InAsSSe2 in P3m1 by rev-vdW-DF2 => volume 23.5 A^3/atom
C$_{6}$H$_{2}$B$_{2}$Cl$_{2}$Se$_{4}$ in P$\bar{1}$ by RS-DDH => theoretical E$_{g}$ 4.95 eV
MgMnAu$_{2}$ in Fm$\bar{3}$m by PBEsol+DMFT => maximum dynamically screened moment of a d shell in the paramagnetic state 3.700 μB, max. instantaneous d moment 3.792 μB
Rb$_{2}$CaMgAs$_{2}$ in P$\bar{4}$m2 by LDA (VWN) (remark: doubtful) => directionally averaged hole effective mass (harmonic mean) 1.716 m₀
TaMoRh$_{8}$ in Cmmm by PBEsol => volume 14.0 A^3/atom
thortveitite-type indium germanate in C2/m by HSE06 => volume 13.0 A^3/atom [lab value: volume = 12.73 Å³/atom (300 K, diffraction)]
trichromium silicide in Fm$\bar{3}$m by LDA (VWN) => magnetic moment per atom 0.17 Bohr magnetons per atom
YScSe2O6F2 in Pm by PBEsol => electron effective mass 2.36 m₀
HfNi$_{2}$Al$_{5}$ in I4/mmm by r²SCAN => volume 14.3 A^3/atom
HfIrFeB$_{2}$ in I$\bar{4}$m2 by r²SCAN => DOS within ~0.2 eV of E$_{F}$ 0.582 states/eV per atom
V$_{4}$ZrS$_{10}$ in P$\bar{3}$m1, -2% equibiaxial strain in (0001) by r2SCAN+rVV10 => volume 18.1 A^3/atom
β-lead(II) oxide in Pbcm by r²SCAN => strong optical absorption onset E$_{onset}$ at 10 μm⁻¹ 2.995 eV, reflectance (589 nm) 21.82 %, n(589 nm) 2.753, extinction coefficient at 589 nm 0.000, n(193 nm) 1.923, extinction coefficient at 193 nm 1.556 [lab value: refractive index = 2.51 (massicot, at 589 nm)]
KSbTe$_{2}$ in R3m by PBEsol (remark: doubtful) => total (electronic + ionic) dielectric constant 35.5
FeZnPb$_{2}$O$_{6}$ in R3 by PBEsol => volume 12.4 A^3/atom
TiGaCl6 in R-3 by SevenNet-0 (machine-learned potential) => ΔE$_{f}$ -1.33 eV atom⁻¹
MoCo$_{7}$ in P$\bar{6}$m2 by PBEsol => K$_{0}$ 260 GPa
MnFe$_{3}$ in R$\bar{3}$m, +2.4% strain applied along the [0001] axis by LDA => DOS within ~0.2 eV of E$_{F}$ 1.317 states/eV per atom, mean magnitude of the group velocity on the Fermi surface 2.582 10⁵ m/s, near-E$_{F}$ spin polarization 46.64 %, maximum atom-resolved spin moment 1.965 μB
LaTlSeTe in P$\bar{6}$m2 by r²SCAN => volume 35.3 A^3/atom
MgSbTe$_{2}$Br in C2/m by r²SCAN => isotropic aggregate V$_{S}$ 1.716 km/s, θ$_{D}$^el 177.9 K
Co$_{2}$PtCu$_{4}$ in P1 by BEEF-vdW (remark: doubtful: it includes the strain energy of another functional's geometry) => ΔE$_{f}$ 0.06 eV atom⁻¹
RuPt$_{2}$NiAl$_{4}$ in Cmmm, +2% equibiaxial strain in (010) by r²SCAN => unit-cell edge length a 5.853 Å, unit cell dimension b 11.76 Å, cell parameter along the c axis 3.132 Å, calculated density 10.13 g cm⁻³, nearest-neighbor distance averaged over all atoms 2.564 Å, minimum first-shell distance around Ru 2.568 Å
Be2Cd3SSe4 in I-4m2, -3% biaxial strain in the (001) plane by PBEsol (remark: doubtful) => directionally averaged hole effective mass (harmonic mean) 0.247 m₀
MnCo5Tl6 in Cmmm, +2% biaxial strain in the (001) plane by PBEsol => distance from Co to its farthest first-shell neighbor 3.225 Å, strain component in the direction normal to (001) -2.425 %
TiCoNiAl in P42/mmc by PET-OMat-S (machine-learned potential) => energy relative to the F$\bar{4}$3m ordering 93.97 meV/atom